Compound	Space group	Case	expt.	Theory	Remark	Result
ordered Ga0.2Al0.8As	Imm2, No. 44	-	-	PET-MAD-S 1.6+D3(BJ) (machine-learned potential)	-	formation energy -0.57 eV per atom
InGaAl2N4	P-6m2, No. 187	-	-	HSE06@PBE	-	theoretical smallest direct gap 2.889 eV
anatase HfO2	-	-	HfO2 (phase not stated): band gap 5.6 eV (approximate, gate dielectric)	TASK	-	theoretical band gap 5.82 eV
AuAg2In3	Fmm2, No. 42	-	-	MACE-MPA-0 (machine-learned potential)	-	volume 22.0 Å³ per atom
2H-SiC	P63mc, No. 186	+3% isotropic strain within the (0001) plane	-	GFN1-xTB (tight binding)	-	energy relative to the unstrained cell 29.39 meV/atom; mean in-plane stress, positive in tension 13.18 GPa
CuIn3	P63/mmc	-	-	DFT (PBEsol)	-	formation energy 0.15 eV per atom
ordered Ga0.5Al0.5Sb	Cm, No. 8	-	-	DFT (PBE)	-	formation energy 0.05 eV per atom
CdZn2Se3	P3m1, No. 156	-	-	Stillinger-Weber (force field)	-	volume 24.3 Å³ per atom
Ti5V3Si8	Cmmm, No. 65	uniaxially strained by +1% along [001]	-	DFT (PBEsol)	-	density of states within about 0.4 eV of the Fermi level 0.693 states/eV per atom; energy relative to the unstrained cell 0.596 meV/atom; uniaxial stress, positive in tension 1.328 GPa
Mg2LaSbO6	R-3, No. 148	-	-	DFT (PBEsol)	-	hole mass (harmonic mean over directions) 1.890 m_e
Ca2FeNbO6	Amm2	-	-	DFT (PBE)	-	density of states within about 0.2 eV of the Fermi level 0.273 states/eV per atom; spin polarisation near the Fermi level -45.86 %; largest spin moment on one atom 3.075 μB
Ca3Hf3Al2C2	P-4m2, No. 115	-	-	PET-OMat-S (machine-learned potential)	-	lowest optical phonon at the zone centre (negative if imaginary) -79.30 cm⁻¹
LaAlO3	I4/mcm	-	LaAlO3 (perovskite, R-3c): band gap 5.6 eV	DFT (PBEsol)	-	theoretical smallest direct gap 3.560 eV
Pd3Fe	P4/mmm, No. 123	-	-	EAM (force field)	not the ground state	volume 14.0 Å³ per atom
AuInO2	R-3m, No. 166	-	-	AM05	-	density of states within about 0.2 eV of the Fermi level 0.162 states/eV per atom; mean Fermi velocity 1.873 10⁵ m/s
ordered Hf0.5Ti0.5Cl4	P2, No. 3	uniaxially strained by +1.5% along [001]	-	HSE06 hybrid DFT	-	theoretical band gap 3.63 eV
tetragonal Ag2HgI4	-	+2.4% isotropic strain within the (001) plane	unstrained Ag2HgI4 (I-4): a = 6.29, c = 12.55 Å (powder), density 6.02 g/cm³	DFT (PBEsol)	-	lattice constant a 6.457 Å; lattice constant c 12.24 Å; density 6.014 g/cm³; mean distance to the nearest neighbour 2.801 Å; shortest distance from Ag to its first shell of neighbours 2.795 Å; longest distance from Ag to its first shell of neighbours 2.800 Å
Mg2SbCl	P3m1, No. 156	-	-	DFT-LDA	doubtful	hole mass (harmonic mean over directions) 0.240 m_e
CoPt2NiSi4	Pm, No. 6	lattice fixed to that of CoPt2NiGe4	-	r2SCAN meta-GGA	-	mean distance to the nearest neighbour 2.376 Å; mean distance from the Si site to its first shell of neighbours 2.527 Å
Si2CGe	Cm	+1% uniaxial strain along [100]	-	DFT-LDA	-	density of states within about 0.4 eV of the Fermi level 0.181 states/eV per atom
Na2LiAg2F5	Imm2, No. 44	-	-	HSE06@PBE	-	theoretical band gap 2.68 eV
cubic perovskite BaZrO3	-	(001) in-plane biaxial strain of +1.5%, no out-of-plane cell relaxation	unstrained BaZrO3 (perovskite, Pm-3m): static permittivity 43 (298 K)	DFT-LDA	-	static dielectric constant 75.6
LuPb2NbO6	P4/mmm, No. 123	-	-	DFT (PBEsol)	-	formation energy -2.21 eV per atom
AlBNAs	R3m	-2.25% biaxial strain in the (0001) plane, other dimensions held	-	CHGNet 0.3.0 (machine-learned potential)	without LO-TO splitting	highest zone-center phonon frequency 565 cm⁻¹
LaAl6	Pm-3m, No. 221	-	-	WC	-	formation energy 0.58 eV per atom
TaRuCoTi	P4mm, No. 99	-	-	PET-OMat-S (machine-learned potential)	-	shear modulus (Hill average) 75.05 GPa; Young's modulus (Hill average) 200.3 GPa; elastic constant C11 302.2 GPa; elastic constant C12 132.7 GPa; elastic constant C13 165.3 GPa; elastic constant C33 285.3 GPa
KCuCl2	P4/mmm, No. 123	lattice fixed to that of AgCuCl2	-	DFT (PBE)	doubtful	mean electronic relative permittivity 4.758
vacancy-ordered double perovskite Cs2SnCl6	Fm-3m, No. 225	-	-	DFT (PBEsol)	doubtful	hole mass (harmonic mean over directions) 1.708 m_e
rock-salt TiN	Fm-3m	-1.5% biaxial strain in the (001) plane	-	DFT (PBEsol)	without LO-TO splitting	highest zone-center phonon frequency 585 cm⁻¹
rocksalt TbSe	-	-	-	DFT (PBEsol)	-	theoretical band gap 0.00 eV
Pt3CoGeSi3	Pm, No. 6	(001) in-plane biaxial strain of -1.5%, no out-of-plane cell relaxation	-	r²SCAN+rVV10	-	density of states within about 0.2 eV of the Fermi level 0.262 states/eV per atom
MoS2	-	2D sheet	-	DFT (PBE)	-	ionization potential 5.97 eV